Calculated properties

B2 MgPd by DFT-PBE → mean density of states in a window of roughly ±0.2 eV centred on EF 0.458 states/eV per atom
AuTlSe2 [I-4m2], +1% biaxial strain in the (001) plane, other dimensions held by optB88-vdW → mean density of states in a window of roughly ±0.2 eV centred on EF 0.838 states/eV per atom, mean magnitude of the group velocity on the Fermi surface 3.587 10⁵ m/s, elastic strain energy 1.154 meV/atom, mean in-plane stress (negative in compression) 0.685 GPa
tetragonal niobium(V) oxychloride (NbOCl3) [P-421m], +3.6% [100] uniaxial strain by HSE06@PBE → calculated minimum direct energy gap 4.602 eV
hexagonal chromium monophosphide (CrP) [P63/mmc] by MACE-MPA-0 (machine-learned potential) → formation energy per atom -0.48 eV per atom [experimental value: CrP (Pnma): formation enthalpy -106.7 kJ/mol, or -0.5529 eV/atom (298 K)]
rock-salt lithium chloride, +0.8% [001] uniaxial strain by GW (G0W0 from PBE) → calculated band gap Eg 9.03 eV [experimental value: unstrained LiCl (rock salt, Fm-3m): band gap 9.4 eV (mostly low-temperature values)]
triclinic Bi3 O14 P1 Si2 [P1] by HSE06+D3(BJ) → calculated band gap Eg 1.64 eV
tetragonal silver copper bromide (AgCu2Br3) [I-4m2] by r²SCAN+D4 → directionally averaged hole effective mass (harmonic mean) 0.616 m₀
trigonal Cd1 Se1 Te1 Zn1 [P3m1], uniaxial strain ∥ [11-20]: +1.6%, transverse dimensions constant by SevenNet-0 (machine-learned potential) (remark: without LO-TO splitting) → maximum zone-center phonon frequency (no LO-TO splitting) 175 cm^-1
AgV2Sb3 [P-4m2], on the lattice of AgHf2Sb3 by DFT (r2SCAN) (remark: doubtful) → mean density of states in a window of roughly ±0.2 eV centred on EF 0.654 states/eV per atom, spin polarization near the Fermi level 25.79 %
GaAlAs2 [Pmn21], on the lattice of GaAlP2 by DFT-PBE → B0 107 GPa
In3Al2P2As3 [R3m] by MACE-MPA-0 (machine-learned potential) → mean atomic volume 25.8 A^3/atom
MgCu2 [Fd-3m] by DFT-PBEsol → mean atomic volume 14.0 A^3/atom [experimental value: volume 14.42 Å³/atom (diffraction)]
SnGeO4 [P-421m], +3.38% shear strain between [100] and [001] by hybrid DFT (HSE06) → calculated minimum direct energy gap 2.848 eV
monoclinic lithium copper iron oxide (Li4CuFeO4) [P2/m] by DFT-PBE → formation energy per atom -1.44 eV per atom
trigonal Ge1 Si2 Sn1 [P31m], (0001)-plane biaxial strain: -1% by GFN1-xTB (tight binding) → elastic strain energy 2.296 meV/atom, mean in-plane stress (negative in compression) -1.430 GPa
CuMnS2 [R-3m] by MACE-MPA-0 (machine-learned potential) → mean atomic volume 16.7 A^3/atom
gallium(II) selenide (GaSe), freestanding sheet, in-plane εxx = εyy = +2.25% by PET-OMat-S (machine-learned potential) → elastic strain energy 8.072 meV/atom, average in-plane stress (tensile positive) 1.711 N/m
rhombohedral bismuth aluminum oxide (BiAlO3) [R3m], at p = 7.5 GPa by DFT-PBE → directionally averaged hole effective mass (harmonic mean) 1.412 m₀
Rh [Fm-3m] by PET-OMat-S (machine-learned potential) → VRH shear modulus G 141.7 GPa, Hill-averaged Young's modulus 356.1 GPa, elastic stiffness c11 389.1 GPa, elastic stiffness c12 170.8 GPa, elastic stiffness c44 168.8 GPa [experimental value: shear modulus 147 GPa (fcc, 298 K, annealed), Young's modulus 379 GPa (293 K, low reliability), C11 413 GPa (fcc, 300 K), C12 194 GPa (single crystal), C44 184.1 GPa (single crystal, 300 K)]
tetragonal potassium lithium bismuth chloride (K2LiBiCl6) [P4/mmm] by HSE06@PBE → calculated minimum direct energy gap 2.029 eV
orthorhombic B1 C2 N1 [P2221] by DFT-PBE → calculated minimum direct energy gap 2.112 eV
trigonal gallium indium nitride (GaIn2N3) [P3m1] by r²SCAN0 → calculated minimum direct energy gap 1.854 eV
cubic antiperovskite Ca3NBi by GLLB-SC → calculated band gap Eg 1.56 eV
niobium tungsten telluride (NbWTe4), freestanding sheet by PBE+rVV10L → mean density of states in a window of roughly ±0.2 eV centred on EF 0.669 states/eV per atom